Computed values

* orthorhombic Cu1 Sb2 Sn1 [Cmmm, no. 65]: DFT (LDA) atomic volume 23.4 A^3/atom
* orthorhombic C1 N2 Ta2 Ti1 [Ama2, no. 40]: SevenNet-l3i5 (machine-learned potential) atomic volume 11.4 A^3/atom
* triclinic Cd2 S5 Se1 Zn4 [P1, no. 1]: DFT-PBEsol atomic volume 21.4 A^3/atom
* orthorhombic Al3 In1 P3 Sb1 [Pmm2, no. 25]: DFT-PBEsol atomic volume 23.6 A^3/atom
* trigonal As1 Ga1 H1 Rb1 [P3m1, no. 156]: PET-OMat-S (machine-learned potential) atomic volume 23.8 A^3/atom
* rhombohedral Co1 Ni1 Pt2 Si2 [R3m, no. 160], biaxially strained by +1.5% in the (0001) plane: SCAN+rVV10 atomic volume 13.3 A^3/atom
* CaInGaTe4 [I-4]: DFT-PBEsol atomic volume 32.0 A^3/atom
* tetragonal B1 Bi1 Si2 [I-42d, no. 122]: PET-OMAD-S (machine-learned potential) atomic volume 19.1 A^3/atom
* monoclinic Hf1 La2 O7 Zr1 [Cm, no. 8], 10 GPa: DFT-r2SCAN atomic volume 12.9 A^3/atom
* monoclinic As3 Bi1 Ca2 Sr2 Zn2 [Cm, no. 8]: HISS atomic volume 26.6 A^3/atom
* Sc2RuNi [P4/mmm]: vdW-DF3-opt2 atomic volume 15.8 A^3/atom
* CsCoSe2 [C2/m]: DFT-PBEsol atomic volume 22.7 A^3/atom
* tetragonal Bi2 Br1 La1 O4 [P4/mmm, no. 123]: DFT-r2SCAN atomic volume 18.6 A^3/atom
* La3FeBi [R3m], -2% biaxial strain in the (0001) plane: DFT (LDA) atomic volume 26.5 A^3/atom
* cubic La6 Lu1 O2 Sc1 [Fm-3m, no. 225], biaxially strained by +1% in the (001) plane: DFT-HSE06 atomic volume 27.7 A^3/atom
* cubic perovskite potassium tantalate, relaxed from P4mm: DFT-PBEsol atomic volume 12.7 A^3/atom; vs measured: volume = 12.69 Å³/atom (298 K, diffraction)
* tetragonal Cs2 Mg2 P1 Sb1 [P4mm, no. 99]: vdW-DF-C09 atomic volume 31.4 A^3/atom
* YNi4Ga [Cmmm]: GAM atomic volume 14.5 A^3/atom
* MgY2Ag [Fm-3m]: DFT-HSE06 atomic volume 26.0 A^3/atom
* tetragonal Au3 Ta1 [P4/mmm, no. 123]: DFT-r2SCAN atomic volume 17.4 A^3/atom
* rhombohedral C2 Hf1 Nb1 [R-3m, no. 166]: DFT (LDA) atomic volume 11.4 A^3/atom
* CsRbSn2O3 [R-3m], at 6 GPa: DFT (LDA) atomic volume 20.3 A^3/atom
* rhombohedral C1 Ge3 [R3m, no. 160]: PET-OMat-S (machine-learned potential) atomic volume 17.6 A^3/atom
* hexagonal Al1 B2 Hf4 Te1 [P-6m2, no. 187]: LAK atomic volume 18.7 A^3/atom